First-principles data

With PBEsol, we obtain for Cd3ZnS4 (P-43m) (remark: without LO-TO splitting) a highest zone-center phonon of 298 cm-1.

Experiment gives ZrO2 (P42/nmc) a highest zone-centre phonon of 648 cm⁻¹ (tetragonal, powder, Raman spectroscopy). With PET-OMat-S (machine-learned potential), we obtain for ZrO₂ (zirconium dioxide) (P4₂/nmc, tetragonal) (remark: without LO-TO splitting) a highest zone-center phonon of 621 cm-1.

With PBEsol, we obtain for NbMo3 (R-3m) (remark: without LO-TO splitting) a highest zone-center phonon of 272 cm-1.

With PET-MAD-S 1.6 (machine-learned potential), we obtain for AuCu3-type ThSn3 (Pm-3m) (-2% biaxial strain in the (001) plane) (remark: without LO-TO splitting) a highest zone-center phonon of 144 cm-1.

Calculations on hcp Pd (P63/mmc) with MACE-MPA-0 (machine-learned potential) (remark: without LO-TO splitting) yield a highest zone-center phonon of 193 cm-1.

With r2SCAN, we obtain for Sc₂InN₃ (P3̄m1, trigonal) (under biaxial strain of +2% in the (101̄0) plane, other dimensions fixed) (remark: without LO-TO splitting) a highest zone-center phonon of 621 cm-1.

Calculations on Y₂CuS₄ (I4/mmm, tetragonal) with PBE (remark: without LO-TO splitting) yield a highest zone-center phonon of 470 cm-1.

With PBEsol, we obtain for MgCdSSe (R3m) (remark: without LO-TO splitting) a highest zone-center phonon of 338 cm-1.

In the lab, Si0.75Ge0.25 (diamond-type random alloy, Fd-3m) shows a highest zone-centre phonon of 502 cm⁻¹ (film, 300 K, Raman scattering). With LDA, we obtain for GeSi3 (R3m) (remark: without LO-TO splitting) a highest zone-center phonon of 502 cm-1.

Calculations on KCdSb (P4/nmm, tetragonal) (biaxial ε_∥ = +1%, (001) plane) with PET-OMat-S (machine-learned potential) (remark: without LO-TO splitting) yield a highest zone-center phonon of 132 cm-1.

Calculations on hcp lanthanum (P6₃/mmc, hexagonal) (biaxial ε_∥ = +0.8%, (0001) plane) with PET-OMat-S (machine-learned potential) (remark: without LO-TO splitting) yield a highest zone-center phonon of 41 cm-1.

Experimentally, unstrained ZnSe (zinc blende, F-43m) has a highest zone-centre phonon of 205 cm⁻¹ (powder, 300 K, Raman scattering). Calculations on wurtzite ZnSe (P63mc) (+2.4% biaxial strain in the (10-10) plane) with PBEsol+D3 (remark: without LO-TO splitting) yield a highest zone-center phonon of 228 cm-1.

Calculations on Hg₂SeS (P4̄m2, tetragonal) (biaxial ε_∥ = -2.4%, (100) plane) with PBE (remark: without LO-TO splitting) yield a highest zone-center phonon of 217 cm-1.

Experimentally, unstrained CaSO4 (Cmcm) has a highest zone-centre phonon of 1160 cm⁻¹ (Raman). With PBEsol, we obtain for anhydrite (calcium sulphate) (under biaxial strain of -2.4% in the (001) plane, other dimensions fixed) (remark: without LO-TO splitting) a highest zone-center phonon of 1126 cm-1.

Calculations on YLuTa₂O₈ (C2, monoclinic) with MACE-MPA-0 (machine-learned potential) (remark: without LO-TO splitting) yield a highest zone-center phonon of 789 cm-1.

Calculations on HgMgC₂O₆ (R3̄, rhombohedral) with MACE-MPA-0 (machine-learned potential) (remark: without LO-TO splitting) yield a highest zone-center phonon of 1356 cm-1.

In the lab, AlN (F-43m) shows a highest zone-centre phonon of 646 cm⁻¹ (film, infrared spectroscopic ellipsometry). With r2SCAN, we obtain for layered hexagonal aluminum nitride (under biaxial strain of +1.5% in the (101̄0) plane, other dimensions fixed) (remark: without LO-TO splitting) a highest zone-center phonon of 680 cm-1.

Calculations on MnFe₂Co (R3̄m, rhombohedral) with MACE-MPA-0 (machine-learned potential) (remark: without LO-TO splitting) yield a highest zone-center phonon of 215 cm-1.

With PBEsol, we obtain for CuAu-type InGaAs₂ (+3% [110] uniaxial strain) (remark: without LO-TO splitting) a highest zone-center phonon of 234 cm-1.

Calculations on LaAgPbSb (P4/nmm, tetragonal) with PET-OMAD-S (machine-learned potential) (remark: without LO-TO splitting) yield a highest zone-center phonon of 132 cm-1.

With PBEsol, we obtain for SnGeSi₂O₈ (Immm, orthorhombic) (P = 3 GPa) (remark: without LO-TO splitting) a highest zone-center phonon of 894 cm-1.

With PBE, we obtain for TiAl (titanium aluminide) (P6̄m2, hexagonal) (biaxial ε_∥ = +1.6%, (112̄0) plane) (remark: without LO-TO splitting) a highest zone-center phonon of 319 cm-1.

Calculations on In₂Ga₂AsSb₃ (R3m, rhombohedral) with MACE-MPA-0+D3(BJ) (machine-learned potential) (remark: without LO-TO splitting) yield a highest zone-center phonon of 214 cm-1.

Calculations on CdZnSSe (P3m1, trigonal) (+3.6% [0001] uniaxial strain) with PBE+D3(BJ) (remark: without LO-TO splitting) yield a highest zone-center phonon of 264 cm-1.

Calculations on LaLuO₃ (lanthanum lutetium oxide) (P3m1, trigonal) with PBE (remark: without LO-TO splitting) yield a highest zone-center phonon of 512 cm-1.

With PBEsol, we obtain for MgCaZnO₃ (P3m1, trigonal) (remark: without LO-TO splitting) a highest zone-center phonon of 587 cm-1.

Calculations on Al₄PN₃ (P4̄3m, cubic) with PBE (remark: without LO-TO splitting) yield a highest zone-center phonon of 577 cm-1.

With SevenNet-0 (machine-learned potential), we obtain for CoAuSn₈ (C222, orthorhombic) (remark: without LO-TO splitting) a highest zone-center phonon of 161 cm-1.

Calculations on HfVTi₂O₈ (Cmm2, orthorhombic) with PET-OMat-S (machine-learned potential) (remark: without LO-TO splitting) yield a highest zone-center phonon of 770 cm-1.

With MACE-MPA-0 (machine-learned potential), we obtain for CTa₂ (P3̄m1, trigonal) (using the CV₂ cell parameters) (remark: without LO-TO splitting) a highest zone-center phonon of 885 cm-1.

With PET-OMat-S (machine-learned potential), we obtain for NbGaBi (Cc, monoclinic) (remark: without LO-TO splitting) a highest zone-center phonon of 234 cm-1.

With SevenNet-0 (machine-learned potential), we obtain for BaCaTi₂O₆ (I4̄2m, tetragonal) (using the SrCaTi₂O₆ cell parameters) (remark: without LO-TO splitting) a highest zone-center phonon of 798 cm-1.